| Compound | Symmetry | Case | Functional | Remark | Result | expt. |
|---|---|---|---|---|---|---|
| RhMnCl6 | C2, No. 5 | spins up-up-down | PBEsol | - | largest spin moment on one atom 3.610 μB; energy relative to the parallel start 0.407 meV per Mn atom | - |
| rhombohedral zinc germanate | - | -3% uniaxial strain along [0001], other dimensions held | r2SCAN | without LO-TO splitting | top optical phonon 822 cm-1 | unstrained Zn2GeO4 (R-3): highest zone-centre phonon 802 cm⁻¹ (micro-Raman) |
| SnAg4 | R-3m, No. 166 | - | PBEsol | - | lattice constant a 3.016 Å; lattice constant c 34.96 Å; density 9.950 g/cm³; mean distance to the nearest neighbour 2.875 Å | SnAg4 (Mg type (hP2), P63/mmc): density 10 g/cm³ |
| HfPbS3 | Pm-3m, No. 221 | - | PBEsol | - | energy of formation -0.9 eV/atom | - |
| manganese aluminum | Pm-3m, No. 221 | +0.8% biaxial strain in the (001) plane | PBEsol+DMFT | - | largest lasting moment of a d shell in the paramagnet 1.941 μB; largest instantaneous moment of a d shell 2.554 μB; mass enhancement of the quasiparticles 4.335 | - |
| W4Ni3 | P6/mmm | - | PBEsol | - | lowest optical phonon at the zone centre (negative if imaginary) 49.08 cm⁻¹ | - |
| InSH | Pm, No. 6 | +2% uniaxial strain along [001] | SCAN+rVV10 | - | mean electron mass 0.32 m_e | - |
| SnTa2MoSe8 | P2/m, No. 10 | - | r2SCAN+rVV10 | - | energy of formation -0.7 eV/atom | - |
| Pb3CaGe2O8 | C2, No. 5 | +1% uniaxial strain along [010], other dimensions held | PBEsol | - | mean electron mass 1.27 m_e | - |
| Pb5S2Te3 | R-3m | - | HSE06 | - | calculated band gap 1.0 eV | - |
| CdCa2PSb | Cmc2_1, No. 36 | +0.5% uniaxial strain along [100] | PBEsol | - | hole mass (harmonic mean over directions) 0.475 m_e; energy relative to the unstrained cell 0.144 meV/atom; uniaxial stress, positive in tension 0.411 GPa | - |
| VCrPt6 | P4/mmm | - | r2SCAN | - | net moment 0.5 μB/atom | - |
| CuNi3 | Pmmn, No. 59 | - | MACE-MPA-0 (machine-learned potential) | - | volume 11 Å³/atom | - |
| Pd2Ge2TeSe | P2_1, No. 4 | - | LDA | - | calculated band gap 0.0 eV | - |
| Pt2TiS5Se | P3m1, No. 156 | -1% biaxial strain in the (0001) plane | M06-SX | - | calculated smallest direct gap 1.067 eV | - |
| Ru8Ir | I4/mmm, No. 139 | - | PBEsol | - | lowest optical phonon at the zone centre (negative if imaginary) 142.8 cm⁻¹ | - |